Simulation summary

Crystal & Symmetry & Method & Remark & Atomic volume [Å^3/atom] & expt. \\
\hline
KGaSnSe4 & I222 & optB88-vdW & - & 31.1 & - \\
β-iron(II) sulfate & - & revPBE+D3 & D3 may have made this false & 12.0 & volume 11.81 Å³/atom (293 K, diffraction) \\
Pd2In3 & P-3m1 & r²SCAN0 & - & 19.6 & - \\
zirconium(IV) chloride & P2/c & rev-vdW-DF2 & - & 27.5 & volume 27.82 Å³/atom (diffraction) \\
PbVO3Cl & Pnma & RPBE & it relaxed far from the starting structure & 23.0 & - \\
Pr3Ga3Ge2O10S3 & P-62c & DFT (PBEsol) & - & 15.4 & - \\
YAu2 & I4/mmm & optB86b-vdW & - & 20.7 & - \\
InPS4 & I-4 & revTPSS & - & 24.9 & volume 23.87 Å³/atom (diffraction) \\
In4(P2S6)3 & P21/c & DFT (PBE) & - & 26.5 & volume 22.39 Å³/atom (diffraction) \\
Na2SrGeS4 & R3c & DFT (PBEsol) & - & 22.9 & volume 23.15 Å³/atom (296 K, diffraction) \\
LaCoGe3 & I4mm & LAK & - & 19.3 & volume 18.67 Å³/atom (diffraction) \\
L21 Pd2ZrAl & - & RPBE & - & 17.2 & - \\